Calculated properties

CdGe2I6 (P-3m1, No. 164) ((0001)-plane biaxial strain: +1%) was studied in PBE0@PBE, where its computed VBM–CBM gap equals 3.31 eV.
Within rev-vdW-DF2, SeTe7W4 (P3m1, No. 156) is found to have a computed VBM–CBM gap of 0.60 eV.
Within GGA-PBEsol, Al3GaO6 (Cm, No. 8) (under +1.2% shear between [100] and [010]) is found to have a computed VBM–CBM gap of 3.69 eV. Measurements on Al3GaO6 (alloy, R-3c) find a band gap of 7.88 eV (film, XPS energy-loss onset).
GaIn6N7 (R3m, No. 160) was studied in GGA-PBE, where its computed VBM–CBM gap equals 0.00 eV.
Al4SSe2Te (P3, No. 143) (+2% biaxial strain parallel to (0001), zero out-of-plane strain) was studied in HSE06@PBE, where its computed VBM–CBM gap equals 1.72 eV.
MoN2W (P-3m1, No. 164) ((0001)-plane biaxial strain: +3%) was studied in r²SCAN, where its computed VBM–CBM gap equals 0.00 eV.
Ga2TeSe (P-6m2) (at 2 GPa) was studied in PBE0@PBE, where its computed VBM–CBM gap equals 1.41 eV. As measured, GaTe0.5Se0.5 (alloy, monoclinic, C2/m) has a band gap of 1.8 eV (nanostructure, photoluminescence).
Within GGA-PBEsol, Lu2YAlO6 (I4/m) (on the lattice of Lu2ScAlO6) is found to have a computed VBM–CBM gap of 3.27 eV.
Within GGA-PBEsol, CdHgSeTe (I-4m2, No. 119) is found to have a computed VBM–CBM gap of 0.00 eV.
Within GGA-PBEsol, a 2D sheet of GaInS2 is found to have a computed VBM–CBM gap of 2.08 eV.
Within LDA, CdO2Sn (P4/nmm, No. 129) (at 1.5 gigapascals) is found to have a computed VBM–CBM gap of 1.06 eV.
Ga3In4P3Sb4 (Cm, No. 8) (at 1.5 gigapascals) was studied in r²SCAN, where its computed VBM–CBM gap equals 0.43 eV.
InN3Sc2 (Immm, No. 71) (uniaxially strained by -1.2% along [100]) was studied in HSE, where its computed VBM–CBM gap equals 2.26 eV.
Within PBE0, C3Si2Ti (P3m1, No. 156) (-4.5% biaxial strain parallel to (0001), zero out-of-plane strain) is found to have a computed VBM–CBM gap of 2.50 eV.
AsBaFe2P (I4mm, No. 107) (uniaxially strained by +1.2% along [110]) was studied in r²SCAN, where its computed VBM–CBM gap equals 0.00 eV.
C3Ta2V (C2/m, No. 12) (Immm-ordered) was studied in GGA-PBEsol, where its computed VBM–CBM gap equals 0.00 eV.